DFT results

rhombohedral Sc₂GeSe in R3̄m, #166 | r2SCAN | shear modulus 50 GPa | Young's modulus 125 GPa
(3 3 1̄)-oriented monoclinic Cd₂ZnTe₃ surface in Cc, #9 | r2SCAN+rVV10 | surface energy 0.4 J/m²
orthorhombic RbCu₂Br₃ in Cmcm, #63 | GW (G0W0 from HSE06) | computed band gap 3.7 eV
hexagonal Na₂Se in P6₃/mmc, #194 | r2SCAN | bulk modulus 28 GPa
(1 0 1)-oriented tetragonal CsCu₂P surface in I4₁/amd, #141 | r2SCAN+rVV10 | ionization potential 2.4 eV
La2Ni4AlSi3 in P-4m2, (112) surface, no spin | r2SCAN | surface energy 1.4 J/m²
Ti3CuGa2 in Cmmm | r2SCAN | net magnetic moment 0.0 μB per atom
orthorhombic Zr₅Ge₄ in Pnma, #62 | r2SCAN | shear modulus 74.7 GPa | Young's modulus 188 GPa
monoclinic Ca₇CuPt₂O₁₂ in C2, #5 | r2SCAN+rVV10 | volume 12 Å³ per atom [expt.: volume 12.37 Å³/atom (diffraction)]
monoclinic Ca₂FePdO₆ in P2₁/c, #14 | r2SCAN | density 5.11 g/cm³ | energy above competing phases 38 meV/atom | cohesive energy 4.94 eV/atom
MgCoGa in Imma | PBEsol | volume 14 Å³ per atom
(1 0 3)-oriented tetragonal TiMnPt₂ surface in P4/mmm, #123 | r2SCAN | work function 4.4 eV
hexagonal Ca₅Sb₃Cl in P6₃/mcm, #193 | r2SCAN+rVV10 | density 4.01 g/cm³ | cohesive energy 3.86 eV/atom
monoclinic Li₃Fe(BO₃)₂ in P2₁/c, #14 | r2SCAN+U | shear modulus 54 GPa | Young's modulus 137 GPa
(1 1 0)-oriented orthorhombic CsDyCdSe₃ surface in Cmcm, #63 | r2SCAN+rVV10 | surface energy 0.5 J/m²
triclinic CaCu₂V₂O₈ in P1̄, #2 | r2SCAN+U | computed band gap 1.9 eV
tetragonal AgCd₂GaSe₄ in I4̄2m, #121 | derived from AFQMC on cohesion (with the RPA's size correction) | correlation contribution to the cohesive energy 1.26 eV per atom
orthorhombic BaSiO₃ | HSE06 | computed band gap 6.4 eV
tetragonal MnSn₂ in I4/mcm, #140 | r2SCAN | volume 21 Å³ per atom [expt.: volume 19.94 Å³/atom (157 K, diffraction)]
CaGa2 in P63/mmc, no spin | r2SCAN | shear modulus 48.2 GPa | Young's modulus 112 GPa
Na3ScF6 in P21/c | r2SCAN+rVV10 | net magnetic moment 0.0 μB per atom
cubic Au₃HfTe₄ in P4̄3m, #215 | r2SCAN+rVV10 | formation energy -0.3 eV per atom
Rb3(CO3)F in R-3c | r2SCAN+rVV10 | shear modulus 14 GPa | Young's modulus 36 GPa
(0 1 0)-oriented monoclinic NaLiV₂O₆ surface in C2/c, #15 | r2SCAN | surface energy 0.4 J/m²
LuSnSbO6 in P312 | r2SCAN | density 7.42 g/cm³ | energy above competing phases 31 meV/atom | cohesive energy 5.35 eV/atom
(0 0 1)-oriented tetragonal CsRu₂As₂ surface in I4/mmm, #139 | r2SCAN | surface energy 0.3 J/m²
orthorhombic Ti₃CS in Cmcm, #63 | r2SCAN | volume 13 Å³ per atom
monoclinic In₂AlPS₃ in Cm, #8 | r2SCAN+rVV10 | density 3.64 g/cm³ | energy above competing phases 88 meV/atom | cohesive energy 3.85 eV/atom
K2Pb2O3 in I213 | derived from G0W0 from HSE06 | widening of HSE06's gap by G0W0 0.88 eV
Nd2S3 in Pnma | HSE06+D3 | density 5.63 g/cm³ | energy above competing phases -88 meV/atom [expt.: density 5.46 g/cm³ (orthorhombic, 298 K)]
orthorhombic BaVN₂ in Cmce, #64 | r2SCAN | volume 17 Å³ per atom
monoclinic NaOCN in Cm, #8 | HSE06 | computed least direct gap 6.27 eV